| Formula | Space group | System | Method | Result | observed |
|---|---|---|---|---|---|
| Ra3SnO4(O2) | No. 65 | - | HSE06 | calculated E_g (direct) 3.89 eV; density ρ 8.36 g cm⁻³; E_hull (compound itself excluded from the hull) 40 meV/atom | - |
| LiTaOS | R-3m | - | r2SCAN | magnetic moment per atom 0.00 Bohr magnetons per atom | - |
| Sr2CrSbO6 | No. 225 | - | r2SCAN+rVV10 | density ρ 6.08 g cm⁻³; E_coh per atom 5.39 eV per atom | - |
| elpasolite Cs2KAlF6 | - | - | r2SCAN | density ρ 4.25 g cm⁻³; E_hull (compound itself excluded from the hull) -34 meV/atom; E_coh per atom 4.57 eV per atom | - |
| K2NaAlF6 (dipotassium sodium hexafluoroaluminate) | No. 225 | - | r2SCAN | volume 13.2 Å3/atom | volume 13.36 Å³/atom (diffraction) |
| Cs2Sn2S5 | I-42m | - | r2SCAN+rVV10 | volume 34.7 Å3/atom | - |
| RbKGe2Cl6 | No. 7 | gap: HSE06 | the Bethe-Salpeter equation (on r2SCAN's bands) | S_1 exciton binding energy (BSE) 0.504 eV; energy of the first bright exciton relative to the lowest singlet exciton 0.000 meV | - |
| Be2TcN3 | No. 194 | - | r2SCAN | ΔH_f -0.83 eV per atom | - |
| K2LiCoF6 | No. 225 | - | r2SCAN+U | density ρ 3.42 g cm⁻³; E_hull (compound itself excluded from the hull) -21 meV/atom | - |
| CrICl2 | No. 12 | - | r2SCAN+U | density ρ 3.69 g cm⁻³; E_hull (compound itself excluded from the hull) 8 meV/atom | - |
| TbPtIn | P-62m | - | PBE | shear modulus 31.7 GPa; modulus of elasticity 86 GPa | - |
| ZnNi2TeO6 | R3 | - | r2SCAN | shear modulus 67 GPa; modulus of elasticity 177 GPa | - |